Calculated properties

cadmium telluride (ε_[001] = -0.8%, uniaxial) was studied in GGA-PBE, where its crystallographic density Dx equals 5.567 g/cm^3, its average nearest-neighbor distance equals 2.854 Å, its minimum first-shell distance around Te equals 2.854 Å, its longest Te–X distance (X = first-shell neighbor) equals 2.854 Å and its average strain perpendicular to the loading direction equals 0.314 %. In experiments on unstrained CdTe (cubic, F-43m), the density is 5.87 g/cm³ (300 K). Within GGA-PBE, TaY3O7 (Cmme, no. 67) is found to have a calculated Eg (direct) of 2.217 eV. Within GGA-PBE, Al10WNb (P312, no. 149) is found to have a ΔEf of -0.19 eV atom⁻¹. Within rev-vdW-DF2, Pt2ZrSe6 (P-3m1, no. 164) (biaxially strained by -2.4% in the (0001) plane) is found to have a volume per atom of 21.8 Å3/atom. Within GGA-PBEsol, theta-tantalum mononitride is found to have a volume per atom of 10.6 Å3/atom. As measured, TaN (P-6m2) has a volume of 10.78 Å³/atom (diffraction). magnesium silicon nitride (R3m, no. 160) was studied in PBE+D3, where its volume per atom equals 10.9 Å3/atom. Within HSE06+D3(BJ)-ATM, Mg2CdZnO4 (C2/m) (+2% biaxial strain in the (100) plane, other dimensions held) (remark: doubtful: it includes the strain energy of another functional's geometry) is found to have a strain energy of 20.70 meV per atom. Within LDA, SbWAs3 (R-3c, no. 167) (remark: doubtful: it includes the strain energy of another functional's geometry) is found to have a ΔEf of 0.25 eV atom⁻¹. Within GGA-PBEsol, ZnCdO2 (P3m1, no. 156) (biaxially strained by +1.5% in the (10-10) plane) is found to have a strain energy of 2.692 meV per atom and a mean in-plane stress (negative in compression) of 2.185 GPa. rubidium hexafluoroantimonate (R-3, no. 148) ((10-10) in-plane biaxial strain of +2.4%, no out-of-plane cell relaxation) was studied in GGA-PBEsol, where its calculated electronic band gap equals 4.97 eV. Within rev-vdW-DF2, α-MgCl2 (R-3m) is found to have a calculated Eg (direct) of 5.406 eV. Experiment gives MgCl2 (R-3m) a band gap of 9.2 eV. Ba4PdO6 (R-3c) (+0.8% biaxial strain in the (10-10) plane) was studied in r²SCAN (remark: doubtful), where its CBM effective mass equals 2.37 mₑ. AuInSb2 (P3m1, no. 156) (in the InGaSb2 lattice) was studied in GGA-PBE, where its DOS near EF (about ±0.2 eV) equals 0.808 states/eV per atom and its average vF equals 4.468 10⁵ m/s. Within GGA-PBEsol, Be2KBO3F2 (R32, no. 155) (ε_[11-20] = -0.8%, uniaxial) (remark: doubtful) is found to have a directionally averaged hole effective mass (harmonic mean) of 2.610 mₑ. Within GGA-PBEsol, spinel V2LiO4 (initial structure: Imma) is found to have a DOS near EF (about ±0.4 eV) of 0.674 states/eV per atom, a spin polarisation near the Fermi level of 71.32 % and a largest atomic spin magnetic moment of 1.226 Bohr magnetons. Within rev-vdW-DF2, cubic double perovskite strontium zinc tungstate is found to have a volume per atom of 12.7 Å3/atom. As measured, Sr2ZnWO6 (Fm-3m) has a volume of 12.59 Å³/atom (diffraction). In3AlN3Sb (Pmm2) was studied in GGA-PBEsol, where its longest Al–X distance (X = first-shell neighbor) equals 1.935 Å. CdPbSeTe (R3m, no. 160) (ε_[11-20] = +1.5%, uniaxial) was studied in HSE06, where its calculated Eg (direct) equals 1.315 eV. Sc2YN3 (P-3m1, no. 164) was studied in PBEsol0 (remark: doubtful: the step to a band edge, which was taken from another method's bands, may not hold here), where its calculated Eg (direct) equals 2.414 eV. GeSiO4 (P321) (+2% biaxial strain in the (0001) plane, other dimensions held) was studied in rigid-ion Morse (force field), where its strain energy equals 6.907 meV per atom and its mean in-plane stress (negative in compression) equals 2.854 GPa. Ni2TiCoGe4 (Pm, no. 6) was studied in GGA-PBEsol, where its mean bond length between the Ti site and its 10 nearest neighbours equals 2.662 Å. Al2PSb (R3m, no. 160) ((0001) in-plane biaxial strain of +1%, no out-of-plane cell relaxation) was studied in MACE-MPA-0 (machine-learned potential), where its strain energy equals 2.404 meV per atom and its mean in-plane stress (negative in compression) equals 1.525 GPa. Ga2YN3 (P21/m, no. 11) was studied in PET-OMat-S (machine-learned potential), where its ΔEf equals -0.61 eV atom⁻¹. Within GGA-PBEsol, ReMoS4 (Cm, no. 8) (+2.4% strain along the [010] axis, no transverse cell relaxation) is found to have a DOS near EF (about ±0.2 eV) of 0.509 states/eV per atom. Within revPBE, SrAg4Bi2 (R-3m) is found to have a lowest optical-branch frequency at the BZ center (negative for an imaginary mode) of 33.36 1/cm. Cs2SnPbCl6 (P4/mmm) (-2% biaxial strain in the (001) plane) was studied in GGA-PBEsol, where its lattice parameter along the a axis equals 5.457 Å, its unit-cell edge length c equals 11.20 Å, its crystallographic density Dx equals 4.007 g/cm^3, its average nearest-neighbor distance equals 2.961 Å, its minimum first-shell distance around Cs equals 3.858 Å and its longest Cs–X distance (X = first-shell neighbor) equals 3.935 Å. TaSi3C4 (P3m1, no. 156) was studied in PET-OMat-S (machine-learned potential), where its volume per atom equals 11.4 Å3/atom. Within GGA-PBE, PbHfO2S (Pmm2) (at 12 GPa) is found to have a volume per atom of 16.2 Å3/atom. Within optB88-vdW, Au3Sb (Pmm2) is found to have a DOS near EF (about ±0.2 eV) of 0.313 states/eV per atom and an average vF of 8.224 10⁵ m/s. Within RPBE, a freestanding sheet of HfSeTe (+1.5% in-plane biaxial strain) is found to have a strain energy of 3.237 meV per atom and an average in-plane stress σ2D (+ tensile, − compressive) of 0.883 N/m. TaRuO4 (Cmmm, no. 65) was studied in GGA-PBE, where its ΔEf equals -1.91 eV atom⁻¹. InHF2 (P4/mmm) (-0.8% biaxial strain in the (001) plane) was studied in PET-OMAD-S+D3(BJ) (machine-learned potential), where its volume per atom equals 16.0 Å3/atom.